Simulation summary

PBE+U predicts that BaCoF4 in Cmc21 has a volume of 15.6 Å³/atom. Experiment gives it a volume of 15.02 Å³/atom (diffraction).
GGA-PBEsol predicts that SnSi3O8 in C2 (at 9 GPa) has a volume of 11.3 Å³/atom.
PBE+D3(BJ) gives Cs2CaH2Cl2 in P4/mmm a volume of 30.5 Å³/atom.
GGA-PBE predicts that Dy6Ni2Sn in Immm has a volume of 25.4 Å³/atom.
GGA-PBE gives PrLa3Fe5Sb8 in Amm2 a volume of 24.1 Å³/atom.
rSCAN predicts that CoCuSnBi in P3m1 has a volume of 18.7 Å³/atom.
GGA-PBEsol predicts that Ca2TiVO6 in P4/mmm (P = 6 GPa) has a volume of 10.7 Å³/atom.
GFN1-xTB (tight binding) gives Ga5AlN6 in R3 a volume of 12.8 Å³/atom.
GGA-PBE predicts that Co2NiSi6 in P-3m1 (-1.2% uniaxial strain along [0001]) has a volume of 12.9 Å³/atom.
PET-OMAD-S (machine-learned potential) predicts that Mg3Ag13 in P4mm (-3% equibiaxial strain in (001)) has a volume of 16.5 Å³/atom.
PET-MAD-S 1.6 (machine-learned potential) predicts that KSbSe2 in P2/c has a volume of 33.2 Å³/atom. In experiments on KSbSe2 (P-1), the volume is 30.48 Å³/atom (diffraction).
PET-MAD-S 1.6 (machine-learned potential) gives AgCu2In in F-43m a volume of 15.4 Å³/atom.
PET-OMat-S (machine-learned potential) predicts that HfPd5 in F-43m (at 2.5 GPa) has a volume of 16.2 Å³/atom.
GGA-PBE gives Zn2TiSnO6 in R3 a volume of 11.3 Å³/atom.
SevenNet-l3i5 (machine-learned potential) predicts that Ru5NiGe3Si3 in Imm2 has a volume of 13.2 Å³/atom.
GGA-PBE predicts that Ta2V3Si in P63/mmc (+3% equibiaxial strain in (0001)) has a volume of 15.2 Å³/atom.